First-principles data

IrO2 (P-3m1) by r2SCAN => V/N 12.1 Å³ per atom [expt.: IrO2 (P42/mnm): volume 10.68 Å³/atom (diffraction)]
orthorhombic AuNaRb (Pnma) by r2SCAN => photon-energy span of the optically clear window above the lowest-lying plasmon mode 0.41 eV, spectral width of the hyperbolic region 0.00 eV, chroma C* 27, CIE L* 70, CIE a* -3, yellowness (b*) 26
orthorhombic Pt2BaO4 (Pnma), temperature: 300 by Boltzmann equation in PBEsol => isotropic average of κ_ph at T = 300 K from the Peierls-Boltzmann equation at the PBEsol level 9.76 W m-1 K-1, lowest directional κ_L at 300 K from the PBEsol phonon Boltzmann transport equation 3.27 W m-1 K-1, ratio of highest to lowest directional lattice thermal conductivity at 300 K from the Boltzmann transport equation with PBEsol 5.77, average phonon linewidth-to-frequency ratio at 300 K from the Boltzmann transport equation with PBEsol 0.8 %, fraction of lattice thermal conductivity due to wave-like tunneling at 300 K from the Boltzmann transport equation with PBEsol 3 %
Ba3PtTe2 (Immm) by r2SCAN, of the electrons alone, at long wavelengths => optical birefringence 0.065, refractive index 2.533
tausonite (strontium titanate) by r2SCAN with independent particles and HSE06's gap, at long wavelengths => zero-frequency birefringence at the independent-particle level 0.000, independent-particle refractive index in the long-wavelength limit 2.23 [expt.: refractive index 2.4028 (at 600 nm); SrTiO3 (phase not stated): size of the birefringence 0.0024 (single crystal, fully 18O-substituted, approximate low-temperature maximum, under 1.40 kV/cm along [110], rotating analyzer)]
LaBiNb2O8 (C2) by r2SCAN => crystallographic density D_x 6.77 g cm⁻³, formation energy ΔE_cp relative to the most competing phases 11 meV per atom, E_coh per atom 6.34 eV atom⁻¹
orthorhombic silver tetraiodozincate (Ag2ZnI4) (Pmn2_1) by HSE06 => calculated band gap E_g 3.20 eV
chalcopyrite AgGaSe2 (I-42d) by r2SCAN+rVV10 => electron DOS mass 0.10 m0, smallest principal value of the conduction-band effective mass tensor 0.10 m0, largest principal value of the conduction-band effective mass tensor 0.11 m0, vertical energy gap from the conduction band edge to the next band up 1.84 eV, DOS effective mass m_d* for holes 0.64 m0, hole effective mass in the lightest direction 0.32 m0
LiAgBeF4 (I-4) by HSE06 => calculated band gap E_g 4.96 eV
trigonal Al2Nb3ZrC2 (P3m1), wavelength: 450, thickness: 10 by PBEsol => chroma C* 1, α_sol (flat surface) 47 %, luminous transmittance in daylight (10 nm film) 25 %, spectral width of the hyperbolic region 0.00 eV, variation of reflectance R with polarisation at 450 nm 2 points
shandite-type Pb2Pd3Se2 by r2SCAN+rVV10 => magnetic moment 0.00 μ_B/atom
NaBeSb (P63/mmc) by HSE06 (remark: without LO-TO splitting) => maximum zone-center phonon frequency (no LO-TO splitting) 540 1/cm
triclinic In3Ba2KBr8 (P1) by G₀W₀@r2SCAN (with r2SCAN's spin-orbit coupling added) => calculated smallest direct gap from G0W0 with spin-orbit coupling 4.71 eV, calculated offset of the smallest direct gap above the band gap in G0W0 with SOC 0.13 eV
hexagonal lanthanum monobromide (LaBr) (P6_3/mmc) by r2SCAN => intrinsic (phonon-limited) resistivity along the easy transport direction at 300 K 16.91 μΩ-cm, electrical resistivity anisotropy ratio (max/min) 20.44, electrical resistivity due to phonon scattering at 77 K, calculated with Ziman's formula and the r2SCAN functional 4.93 μΩ-cm, temperature coefficient of the phonon-limited resistivity at 300 K in r2SCAN 0.346 % per K, electron transport lifetime τ_tr at 300 K (Drude model, r2SCAN) 18.1 fs, ħω_p (r²SCAN) 3.30 eV
tetragonal MgAgKTe2 (I-4m2) by r2SCAN+rVV10 => crystallographic density D_x 4.68 g cm⁻³, formation energy ΔE_cp relative to the most competing phases -11 meV per atom, E_coh per atom 3.06 eV atom⁻¹
cubic WBe4O7 (F-43m) by HSE06 => magnetic moment 0.00 μ_B/atom
trigonal calcium metaantimonate (CaSb2O6) (P321) by r2SCAN => electron DOS mass 0.38 m0, smallest principal value of the conduction-band effective mass tensor 0.38 m0, largest principal value of the conduction-band effective mass tensor 0.41 m0, vertical energy gap from the conduction band edge to the next band up 2.44 eV, DOS effective mass m_d* for holes 15.93 m0, hole effective mass in the lightest direction 6.19 m0
tetragonal zinc fluoride by HSE06 => calculated E_g^dir 6.18 eV [expt.: band gap 7.0 eV]
tetragonal RuMg2H6 (I4/m) by r2SCAN => magnetic moment 0.00 μ_B/atom
triclinic Sn2Hg5F12 (P-1) by r2SCAN+rVV10 => V/N 16.6 Å³ per atom
trigonal Sn2BO3Cl (P321) by r2SCAN with spin-orbit coupling => spin splitting at the top of the valence band with the r2SCAN meta-GGA 12 meV, Rashba parameter at the VBM (r2SCAN) 0.08 eV Å, fraction of the valence-band-edge spin texture along a single axis (r2SCAN) 95 %, overall uniaxial spin fraction at the valence band maximum in r²SCAN 34 %, spin splitting at the bottom of the conduction band with the r2SCAN meta-GGA 36 meV
cubic InAuMg (F-43m), compare: mixture by RPBE => volume V from the Hammer–Hansen–Nørskov functional (RPBE) 23.93 Å³ per atom, formation energy computed using the RPBE functional -0.395 eV atom⁻¹
Ruddlesden-Popper strontium orthotitanate (I4/mmm) by a calculation of effective masses (r2SCAN on HSE06's structure, without spin-orbit coupling) => average hole effective mass (r2SCAN) 1.74 m0, electron DOS mass 1.94 m0, smallest principal value of the conduction-band effective mass tensor 0.45 m0, vertical energy gap from the conduction band edge to the next band up 0.88 eV, DOS effective mass m_d* for holes 3.57 m0, hole effective mass in the lightest direction 1.02 m0
pyrochlore lanthanum dititanate (Fd-3m) by r2SCAN => crystallographic density D_x 5.69 g cm⁻³, formation energy ΔE_cp relative to the most competing phases 62 meV per atom, E_coh per atom 6.95 eV atom⁻¹ [expt.: La2Ti2O7 (monoclinic layered perovskite, P21): density 5.78 g/cm³ (theoretical density from unit cell)]